We ran HSE06 hybrid DFT on MgZn3O4 (space group #65) (uniaxially strained by -2.4% along [100]) and found that its computed band gap Eg is 3.17 eV. When MgZn3O4 (alloy, P63mc) is measured, the band gap is 3.83 eV (film, optical absorption).
When PdHgF6 (space group #148) is calculated with evGW0@r²SCAN, the computed band gap Eg is 4.55 eV.